{"formula": "AgNiPS4", "sg": "P42/mbc", "xc": "r2SCAN+rVV10", "ρ [g/cm3]": 3.71, "decomposition energy (negative if stable) [meV atom⁻¹]": 99, "E_coh per atom [eV atom⁻¹]": 3.68}
{"formula": "Mg3Fe2H14", "sg": "P-4", "xc": "r2SCAN", "K0 [GPa]": 54}
{"formula": "InNbWN4", "sg": "P3", "xc": "r2SCAN", "calculated band gap [eV]": 0.00}
{"formula": "NbRh2Pd", "sg": "R-3m", "case": "(02-21)-oriented surface", "xc": "r2SCAN", "surface energy [J m⁻²]": 2.39}
{"formula": "Zr3Se5", "sg": "P3m1", "xc": "r2SCAN+rVV10", "total magnetic moment per atom [Bohr magnetons per atom]": 0.00}
{"formula": "CaFeScO4", "sg": "Pnma", "xc": "r2SCAN+U", "formation energy from the elements [eV atom⁻¹]": -2.97}
{"formula": "Zr3CoC3", "sg": "Pmmm", "case": "(120)-oriented surface", "xc": "PBEsol", "surface energy [J m⁻²]": 1.79}
{"formula": "MnTiO(PO4)", "sg": "C2/c", "xc": "HSE06", "average altermagnetic splitting ⟨ΔE⟩ from HSE06 [eV]": 0.012}
{"formula": "PdTi2O6", "sg": "Cmmm", "case": "(130)-oriented surface", "xc": "r2SCAN", "surface energy [J m⁻²]": 1.25}
{"formula": "Hf4NbC5", "sg": "R-3m", "xc": "PBEsol+DMFT at 600 K with a fixed double counting", "DMFT magnetic-ion character of the band-edge states (lesser of the two edge values, 0 if there is no gap or a broad band defines it) [%]": 0.00}
{"formula": "Cs4Fe2Mo2O11", "sg": "P2_1/m", "xc": "r2SCAN", "max. atomic moment [μ_B]": 3.47, "magnetization [T]": 0.00, "min(E_non-FM) − EFM [meV per magnetic atom]": -426}
{"formula": "Sc6Ir2B", "sg": "P4/mmm", "xc": "r2SCAN", "formation energy from the elements [eV atom⁻¹]": -0.50}
{"formula": "Zr6Co2C5N", "sg": "Pmmm", "xc": "PBEsol", "ρ [g/cm3]": 6.96, "decomposition energy (negative if stable) [meV atom⁻¹]": 64, "total density of states (TDOS) at EF [per eV per atom]": 0.36}
{"formula": "NaCuMnGeO4", "sg": "Pc", "xc": "r2SCAN+U", "V/N [Å3/atom]": 13.0}
{"formula": "ScF3", "sg": "P3_121", "xc": "r2SCAN", "K0 [GPa]": 42, "lab value": "ScF3 (Pm-3m): bulk modulus = 61 GPa (290 K, neutron powder diffraction)"}
{"formula": "monoclinic TlGaSe2", "case": "(001)-oriented surface", "xc": "r2SCAN", "surface energy [J m⁻²]": 0.13}
{"formula": "Ge3WN4", "sg": "P-1", "xc": "r2SCAN", "V/N [Å3/atom]": 14.4}
{"formula": "YVO4", "sg": "P4/nbm", "xc": "r2SCAN", "ρ [g/cm3]": 4.83, "decomposition energy (negative if stable) [meV atom⁻¹]": 77, "E_coh per atom [eV atom⁻¹]": 6.58, "lab value": "YVO4 (zircon, I41/amd): density = 4.25 g/cm³ (calculated from X-ray cell)"}
{"formula": "Mn2ZnSn", "sg": "Cmcm", "case": "(001) surface", "xc": "r2SCAN+rVV10", "work function Φ [eV]": 4.10}
{"formula": "In4C3", "sg": "I-43d", "xc": "r2SCAN", "V/N [Å3/atom]": 19.2}
{"formula": "Ni4RhTaO8", "sg": "Immm", "xc": "r2SCAN+U", "V/N [Å3/atom]": 10.8}
{"formula": "ScOsO4", "sg": "P2/c", "xc": "r2SCAN", "calculated band gap [eV]": 1.14}
{"formula": "Ge5Te3", "sg": "R3m", "xc": "r2SCAN+rVV10", "total magnetic moment per atom [Bohr magnetons per atom]": 0.00}
{"formula": "TiC", "sg": "P6_3/mmc", "xc": "r2SCAN", "formation energy from the elements [eV atom⁻¹]": -0.75, "lab value": "TiC (Fm-3m): formation enthalpy = -186 kJ/mol (298 K, calorimetry)"}
{"formula": "TeO2", "sg": "P2_1/c", "xc": "HSE06", "calculated band gap [eV]": 3.96, "lab value": "TeO2 (amorphous): optical gap = 3.44 eV"}
{"formula": "Ru35BeO2", "sg": "P3m1", "xc": "r2SCAN", "ρ [g/cm3]": 12.01, "decomposition energy (negative if stable) [meV atom⁻¹]": 31, "E_coh per atom [eV atom⁻¹]": 6.22, "total density of states (TDOS) at EF [per eV per atom]": 0.75}
{"formula": "TaTc2O9", "sg": "P-3m1", "xc": "r2SCAN", "ρ [g/cm3]": 5.75, "decomposition energy (negative if stable) [meV atom⁻¹]": 1248, "E_coh per atom [eV atom⁻¹]": 4.47, "total density of states (TDOS) at EF [per eV per atom]": 0.29}
{"formula": "TaW2N5", "sg": "P2_1/c", "xc": "r2SCAN", "V/N [Å3/atom]": 10.7}
{"formula": "Rh2O3(II)-type Fe2O3", "sg": "Pbcn", "xc": "HSE06", "calculated direct band gap [eV]": 3.19, "lab value": "Fe2O3 (corundum, R-3c): smallest direct gap = 2.58 eV (photoelectrochemical spectral response)"}
{"formula": "MgIn2SiN4", "sg": "Pc", "xc": "r2SCAN", "ρ [g/cm3]": 5.45, "decomposition energy (negative if stable) [meV atom⁻¹]": 28, "E_coh per atom [eV atom⁻¹]": 4.50}
{"formula": "TiBe", "sg": "Pm-3m", "case": "(211)-oriented surface", "xc": "r2SCAN", "work function Φ [eV]": 3.81}
{"formula": "NbVO5", "sg": "Pnma", "xc": "r2SCAN", "K0 [GPa]": 40}